Simulation summary

Q: What does HSE06+D3 give for niobium(V) fluoride (NbF$_5$) (space group C2/m, no. 12)?
A: The atomic volume is 15 A^3/atom.
Experiment gives NbF5 (C2/m) a volume of 14.72 Å³/atom (diffraction).

Q: What does rev-vdW-DF2 give for Fe$_3$Al$_2$Si$_3$O$_{12}$ garnet (remark: in its own antiferromagnetic order)?
A: The magnetic moment is 0.0 μB/atom.

Q: What does CAM-B3LYP give for Pb2VO2(SeO3)2Cl (space group P21) (on the r2SCAN structure)?
A: The theoretical minimum direct band gap is 5.55 eV.

Task: estimate the r²SCAN result for Cu$_3$Mg(OH)$_6$Cl$_2$ (space group P-3m1, no. 164).
Answer: lattice constant a 6.215 Å and c 5.768 Å
In the lab, it shows a = 6.273, c = 5.747 Å (293 K, diffraction).